Simulation summary

## Mo2S3Se [#156], -3% uniaxial strain along [0001], other dimensions held
vdW-DF-cx results
hole mass (harmonic mean over directions): 0.675 m_e
energy relative to the unstrained cell: 3.564 meV/atom
uniaxial stress, positive in tension: -2.344 GPa

## WS2 [P63/mmc]
GLLB-SC results
hole mass (harmonic mean over directions): 0.660 m_e
measured: WS2 (single layer, P63/mmc): hole mass = 0.39 m_e (monolayer, film, 300 K, parabolic fit of ARPES bands)

## ZrS2 [P-3m1]
PBE+D3(BJ) results
hole mass (harmonic mean over directions): 0.625 m_e

## SrMg2CaH8 [P-3m1]
LDA results
remark: doubtful
hole mass (harmonic mean over directions): 1.415 m_e